Simulation summary

1. ordered TlCl0.5I0.5, two-dimensional crystal, strained +1.5% along both in-plane axes: PET-OMAD-S (machine-learned potential) (remark: without LO-TO splitting) highest phonon wavenumber at q = 0 (without LO–TO splitting) 149 cm^-1
2. Tm-Au compound TmAu (space group Pm-3m): DFT (PBE) density ρ 12.91 g/cm^3, nearest-neighbor distance averaged over all atoms 3.126 Å, cell parameter a 3.610 Å, Au-site bond length averaged over the 8 nearest neighbours 3.126 Å [experiment: a = 3.516 Å (diffraction)]
3. TiNbGe2Si2 (space group F222), uniaxially strained by -2% along [010]: PET-MAD-S 1.6 (machine-learned potential) V/N 14.9 Å^3/atom
4. strontium ruthenium arsenide (SrRu2As2) (space group I4/mmm), uniaxially strained by -1% along [100]: DFT (PBEsol) lowest ω_opt(Γ) (< 0 if imaginary) 102.1 cm^-1
5. trigonal selenium (space group P3_221), at p = 1 GPa: PBE+D3(BJ) cell parameter a 3.965 Å, lattice parameter c 5.143 Å, density ρ 5.619 g/cm^3, nearest-neighbor distance averaged over all atoms 2.453 Å, shortest distance between selenium and a neighbouring atom 2.453 Å [experiment: Se (trigonal gray, P3121) at ambient pressure: density = 4.8088 g/cm³ (X-ray density); Se (γ, A8, P3121) at ambient pressure: a = 4.366, c = 4.954 Å (298 K)]
6. magnesium zinc selenide (MgZn2Se3) (space group Imm2), uniaxially strained by +3% along [001]: DFT (PBEsol) reciprocal of the direction-averaged inverse hole effective mass 0.300 m0, elastic strain energy 2.658 meV per atom, uniaxial stress (+ tensile, − compressive) 1.289 GPa
7. SnGeSiN4 (space group Pm), under +1.8% shear between [010] and [001]: DFT (PBE) theoretical lowest direct band-gap energy E_dir 1.561 eV
8. CaCO3 (calcium carbonate) (space group Pnma), (001) biaxial strain, ε = -0.8%: HSE06@PBE theoretical lowest direct band-gap energy E_dir 6.989 eV
9. Ge3Bi2Te6 (space group R3m), (0001) biaxial strain, ε = +1%: r2SCAN+rVV10 cell parameter a 4.286 Å, lattice parameter c 63.96 Å, density ρ 6.860 g/cm^3, nearest-neighbor distance averaged over all atoms 2.948 Å, minimum first-shell coordination distance d_min of Te 2.826 Å, largest Te–ligand distance in the first coordination shell 3.286 Å [experiment: unstrained Ge3Bi2Te6 (R3m): density = 7.15 g/cm³ (directly measured density); unstrained Ge3Bi2Te6 (R3m): a = 4.273 Å (powder X-ray diffraction)]
10. Cd3ZnSSe3 (space group Cm), (001) biaxial strain, ε = +3%: DFT (PBEsol) largest Zn–ligand distance in the first coordination shell 2.487 Å, (001) out-of-plane strain -3.527 %
11. NbCoSn half-Heusler, (001) biaxial strain, ε = +0.75%: DFT (PBE) elastic strain energy 1.924 meV per atom, mean in-plane stress σ∥ (positive = tensile) 2.383 GPa
12. Bi2OSe2 (space group P4/nmm): HSE06@PBE theoretical lowest direct band-gap energy E_dir 1.016 eV
13. CsCaBr3 (cesium calcium bromide) (space group P6_3/mmc): DFT (PBEsol) CBM effective mass 0.58 m0
14. tin cadmium oxide (SnCdO2), two-dimensional crystal: DFT (PBE) average in-plane Young's modulus of the sheet 18.89 N/m
15. Co-Fe compound CoFe (space group R-3m), under uniaxial strain of +1.5% in the [0001] direction, other dimensions fixed: DFT (PBEsol) net spin moment 2.03 μ_B/atom [experiment: unstrained CoFe (Pm-3m): saturation moment per atom = 2.5 μB (0 K)]
16. Sn2SiGe7C10 (space group C2), under +2.25% shear between [100] and [001]: GFN1-xTB (tight binding) theoretical energy band gap 2.35 eV